First-principles data

[DFT (r2SCAN)] Chevrel-phase Mo3Te4, uniaxial [0001] strain of +2%: lattice parameter along the a axis = 10.31 Å, unit-cell edge length c = 12.15 Å, density ρ = 7.110 g/cm^3, average nearest-neighbor distance ⟨d_NN⟩ = 2.715 Å, shortest Te–neighbor distance in the first coordination shell = 2.738 Å, distance from Te to its farthest first-shell neighbor = 2.904 Å; vs observed: unstrained Mo3Te4 (R-3): a = 10.2, c = 11.65 Å
[rev-vdW-DF2] Mo2V2STe7 (P3m1, trigonal), uniaxial [0001] strain of +0.5%: lattice parameter along the a axis = 3.505 Å, unit-cell edge length c = 27.37 Å, density ρ = 6.950 g/cm^3, average nearest-neighbor distance ⟨d_NN⟩ = 2.661 Å, shortest Mo–neighbor distance in the first coordination shell = 2.725 Å, distance from Mo to its farthest first-shell neighbor = 2.728 Å
[hybrid DFT (HSE06)] HgZn4S2Se3 (R3m): lattice parameter along the a axis = 4.019 Å, unit-cell edge length c = 49.35 Å, density ρ = 5.508 g/cm^3, average nearest-neighbor distance ⟨d_NN⟩ = 2.421 Å, shortest Zn–neighbor distance in the first coordination shell = 2.341 Å, distance from Zn to its farthest first-shell neighbor = 2.468 Å
[r2SCAN+rVV10] AlBN2 (Pmm2, orthorhombic): lattice parameter along the a axis = 2.754 Å, cell length b = 6.252 Å, unit-cell edge length c = 4.990 Å, density ρ = 2.544 g/cm^3, average nearest-neighbor distance ⟨d_NN⟩ = 1.534 Å, shortest Al–neighbor distance in the first coordination shell = 1.727 Å
[DFT (PBEsol)] Tl2LiMnH6 (P-3m1, trigonal) (remark: doubtful): lattice parameter along the a axis = 5.173 Å, unit-cell edge length c = 5.001 Å, shortest Tl–neighbor distance in the first coordination shell = 2.605 Å
[HSE06+D3] SbSe2 (C2/m): lattice parameter along the a axis = 16.21 Å, cell length b = 4.047 Å, unit-cell edge length c = 12.33 Å, density ρ = 5.634 g/cm^3, average nearest-neighbor distance ⟨d_NN⟩ = 2.504 Å, β (conventional cell) = 125.3 degrees
[DFT (r2SCAN)] Al2TaNbO8 (Cm): lattice parameter along the a axis = 12.14 Å, cell length b = 3.773 Å, unit-cell edge length c = 6.472 Å, density ρ = 5.364 g/cm^3, average nearest-neighbor distance ⟨d_NN⟩ = 1.861 Å, β (conventional cell) = 107.8 degrees
[DFT (PBEsol)] L10 FeNi (P4/mmm), -1.2% uniaxial strain along [001]: lattice parameter along the a axis = 2.484 Å, unit-cell edge length c = 3.482 Å, density ρ = 8.850 g/cm^3, average nearest-neighbor distance ⟨d_NN⟩ = 2.473 Å, shortest Ni–neighbor distance in the first coordination shell = 2.473 Å, distance from Ni to its farthest first-shell neighbor = 2.484 Å; vs observed: unstrained FeNi (tetrataenite, P4/mmm): a = 2.533, c = 3.582 Å (X-ray diffraction), density = 8.275 g/cm³ (calculated from cell)
[DFT (r2SCAN)] Fe5Si (P4/mmm, tetragonal): lattice parameter along the a axis = 2.952 Å, unit-cell edge length c = 7.937 Å, density ρ = 7.377 g/cm^3, average nearest-neighbor distance ⟨d_NN⟩ = 2.460 Å
[DFT (r2SCAN)] Zn7S3Se4 (Imm2): lattice parameter along the a axis = 3.922 Å, cell length b = 27.50 Å, unit-cell edge length c = 5.533 Å, density ρ = 4.840 g/cm^3, average nearest-neighbor distance ⟨d_NN⟩ = 2.379 Å, shortest Se–neighbor distance in the first coordination shell = 2.428 Å
[DFT (r2SCAN)] Al3B4P5As2 (Imm2, orthorhombic), (010) in-plane biaxial strain of -0.75%: lattice parameter along the a axis = 3.464 Å, cell length b = 3.514 Å, unit-cell edge length c = 35.80 Å, density ρ = 3.268 g/cm^3, average nearest-neighbor distance ⟨d_NN⟩ = 2.139 Å, shortest Al–neighbor distance in the first coordination shell = 2.283 Å
[DFT (r2SCAN)] C54 titanium digermanide, uniaxial [010] strain of +1.5%: lattice parameter along the a axis = 5.041 Å, cell length b = 8.752 Å, unit-cell edge length c = 8.720 Å, density ρ = 6.668 g/cm^3, average nearest-neighbor distance ⟨d_NN⟩ = 2.616 Å, shortest Ge–neighbor distance in the first coordination shell = 2.616 Å; vs observed: TiGe2 (Fddd): a = 8.611, b = 5.031, c = 8.789 Å (powder XRD, on the paper's own axes); unstrained TiGe2 (TiSi2 type, Fddd): density = 6.69 g/cm³ (X-ray)